Computed values

formula; symmetry; case; method; remark; result; observed
Ni3Cd3AlAs; Pmm2; -; DFT (PBEsol); -; "lattice parameter a 3.569 Å; length of lattice vector b 8.296 Å; lattice constant c 4.136 Å; crystal density 8.342 g cm⁻³; average nearest-neighbor distance ⟨d_NN⟩ 2.578 Å; minimum first-shell coordination distance d_min of Ni 2.504 Å"; -
monoclinic ZrO2; P21/c; -1% biaxial strain in the (001) plane; DFT (PBEsol); -; "lattice parameter a 5.077 Å; length of lattice vector b 5.160 Å; lattice constant c 5.344 Å; crystal density 5.924 g cm⁻³; average nearest-neighbor distance ⟨d_NN⟩ 2.067 Å; minimum first-shell coordination distance d_min of O 2.032 Å"; "ZrO2 (P21/c): a = 5.148, b = 5.203, c = 5.316 Å (on the paper's own axes); unstrained ZrO2 (baddeleyite, P21/c): density = 5.826 g/cm³"
SiO2; P6_322; (0001)-plane biaxial strain: +2.4%; DFT (PBE); -; "lattice parameter a 5.234 Å; lattice constant c 8.587 Å; crystal density 1.959 g cm⁻³; average nearest-neighbor distance ⟨d_NN⟩ 1.620 Å; minimum first-shell coordination distance d_min of O 1.616 Å; longest O–X distance (X = first-shell neighbor) 1.624 Å"; "unstrained SiO2 (hexagonal quartz-like): density = 2.65 g/cm³; unstrained SiO2 (β-tridymite (intermediate), P6322): a = 5.01 Å"
AuAgIn; F-43m; -; DFT (PBEsol); -; "lattice parameter a 6.372 Å; crystal density 10.77 g cm⁻³; average nearest-neighbor distance ⟨d_NN⟩ 2.759 Å"; -
Nb3Mo3C4; P4mm; at 2.5 GPa; r2SCAN meta-GGA; -; "lattice parameter a 3.124 Å; lattice constant c 12.49 Å; crystal density 8.370 g cm⁻³; average nearest-neighbor distance ⟨d_NN⟩ 2.100 Å"; -
W2Se3Te; Imm2; (010)-plane biaxial strain: -1%; PBE+D3(BJ); -; "lattice parameter a 3.302 Å; length of lattice vector b 26.34 Å; lattice constant c 5.710 Å; crystal density 9.794 g cm⁻³; average nearest-neighbor distance ⟨d_NN⟩ 2.562 Å; minimum first-shell coordination distance d_min of Se 2.526 Å"; -
monoclinic HfO2; P2_1/c; -; DFT (PBEsol); -; "lattice parameter a 5.104 Å; length of lattice vector b 5.188 Å; lattice constant c 5.265 Å; crystal density 10.17 g cm⁻³; average nearest-neighbor distance ⟨d_NN⟩ 2.079 Å; interaxial angle β in the conventional cell 99.63 deg"; a = 5.116, b = 5.172, c = 5.295 Å (on the paper's own axes), density = 10.108 g/cm³ (monoclinic, baddeleyite type, 298 K, X-ray density)
ScCuOTe; Pmm2; (001)-plane biaxial strain: +2%; DFT (PBEsol); -; "lattice parameter a 3.935 Å; length of lattice vector b 4.151 Å; lattice constant c 4.424 Å; crystal density 5.793 g cm⁻³; average nearest-neighbor distance ⟨d_NN⟩ 2.209 Å; minimum first-shell coordination distance d_min of Te 2.552 Å"; -
HfTi3AlN3; P-3m1; -; DFT-LDA; -; "lattice parameter a 2.995 Å; lattice constant c 23.49 Å; crystal density 7.116 g cm⁻³; average nearest-neighbor distance ⟨d_NN⟩ 2.180 Å; minimum first-shell coordination distance d_min of N 2.050 Å; longest N–X distance (X = first-shell neighbor) 2.171 Å"; -
LaFe3Si2; P6/mmm; spins alternating (0001) planes; DFT (PBE); -; "lattice parameter a 5.304 Å; lattice constant c 3.702 Å; crystal density 6.676 g cm⁻³; average nearest-neighbor distance ⟨d_NN⟩ 2.512 Å"; -
BaMnSb2; I4/mmm; (001)-plane biaxial strain: -0.5%; DFT (PBE); -; "lattice parameter a 4.437 Å; lattice constant c 24.65 Å; crystal density 5.965 g cm⁻³; average nearest-neighbor distance ⟨d_NN⟩ 3.044 Å; minimum first-shell coordination distance d_min of Sb 2.731 Å; longest Sb–X distance (X = first-shell neighbor) 3.137 Å"; unstrained BaMnSb2 (I4/mmm): a = 4.53, c = 24.34 Å (diffraction)
Cu2InAlO4; P-3m1; -; DFT (PBE); -; "lattice parameter a 3.111 Å; lattice constant c 11.67 Å; crystal density 5.654 g cm⁻³; average nearest-neighbor distance ⟨d_NN⟩ 1.920 Å"; -
Ba2ZrTiO6; P4/mmm; under uniaxial strain of -1% in the [110] direction; DFT-LDA; -; "lattice parameter a 4.050 Å; lattice constant c 8.075 Å; crystal density 6.390 g cm⁻³; average nearest-neighbor distance ⟨d_NN⟩ 2.150 Å; minimum first-shell coordination distance d_min of Zr 2.025 Å; longest Zr–X distance (X = first-shell neighbor) 2.114 Å"; -
W2RuAl5; P4/mmm; -; DFT (PBEsol); -; "lattice parameter a 3.797 Å; lattice constant c 8.184 Å; crystal density 8.494 g cm⁻³; average nearest-neighbor distance ⟨d_NN⟩ 2.685 Å"; -
cubic LaAlO3; Pm-3m; -; DFT (PBEsol); -; "lattice parameter a 3.776 Å; crystal density 6.599 g cm⁻³; average nearest-neighbor distance ⟨d_NN⟩ 2.044 Å; minimum first-shell coordination distance d_min of O 1.888 Å; longest O–X distance (X = first-shell neighbor) 1.888 Å"; "a = 3.79 Å (E2_1 (perovskite type)); LaAlO3 (pseudocubic perovskite, R-3c): density = 6.51 g/cm³ (single crystal, 298 K)"
HfZr2TiO8; I-4; under uniaxial strain of +1% in the [001] direction; DFT (PBEsol); -; "lattice parameter a 5.002 Å; lattice constant c 10.46 Å; crystal density 6.809 g cm⁻³; average nearest-neighbor distance ⟨d_NN⟩ 1.971 Å; minimum first-shell coordination distance d_min of Hf 2.030 Å; longest Hf–X distance (X = first-shell neighbor) 2.030 Å"; -
In2TeS; Fmmm; -; r2SCAN meta-GGA; -; "lattice parameter a 6.984 Å; length of lattice vector b 11.75 Å; lattice constant c 11.77 Å; crystal density 5.356 g cm⁻³; average nearest-neighbor distance ⟨d_NN⟩ 2.829 Å; minimum first-shell coordination distance d_min of Te 2.816 Å"; -
Ba3ZrTi2O9; P4mm; -; DFT (PBEsol); -; "lattice parameter a 4.053 Å; lattice constant c 12.13 Å; crystal density 6.188 g cm⁻³; average nearest-neighbor distance ⟨d_NN⟩ 2.145 Å; minimum first-shell coordination distance d_min of O 1.871 Å; longest O–X distance (X = first-shell neighbor) 2.069 Å"; -
FePtPdNi; Pmmm; under uniaxial strain of -2% in the [001] direction; DFT (PBE); -; "lattice parameter a 3.713 Å; length of lattice vector b 3.873 Å; lattice constant c 3.788 Å; crystal density 12.68 g cm⁻³; average nearest-neighbor distance ⟨d_NN⟩ 2.652 Å; minimum first-shell coordination distance d_min of Pd 2.652 Å"; -
BaCaZr2O6; P4/mmm; at 5 GPa; DFT (PBE); -; "lattice parameter a 4.134 Å; lattice constant c 8.261 Å; crystal density 5.362 g cm⁻³; average nearest-neighbor distance ⟨d_NN⟩ 2.222 Å; minimum first-shell coordination distance d_min of Zr 2.019 Å; longest Zr–X distance (X = first-shell neighbor) 2.111 Å"; -
rock-salt YSb; Fm-3m; -; DFT (PBE); -; "lattice parameter a 6.205 Å; crystal density 5.858 g cm⁻³; average nearest-neighbor distance ⟨d_NN⟩ 3.102 Å"; a = 6.163 Å (rock salt, powder XRD refinement), density = 5.97 g/cm³ (298 K)
PtNi3Si4; Pm; (100)-plane biaxial strain: -0.5%; DFT (PBE); -; "lattice parameter a 5.301 Å; length of lattice vector b 3.415 Å; lattice constant c 5.725 Å; crystal density 7.746 g cm⁻³; average nearest-neighbor distance ⟨d_NN⟩ 2.319 Å; minimum first-shell coordination distance d_min of Ni 2.260 Å"; -
LuGa2AlO6; Cm; -; DFT (PBE); doubtful; lattice parameter a 12.78 Å; -
NbN; Fm-3m; at 4.5 GPa; DFT (PBEsol); -; "lattice parameter a 4.352 Å; crystal density 8.613 g cm⁻³; average nearest-neighbor distance ⟨d_NN⟩ 2.176 Å; minimum first-shell coordination distance d_min of N 2.176 Å; longest N–X distance (X = first-shell neighbor) 2.176 Å; volume change -1.295 %"; NbN (fcc, Fm-3m) at ambient pressure: a = 4.4 Å, density = 8.41 g/cm³ (from lattice parameter)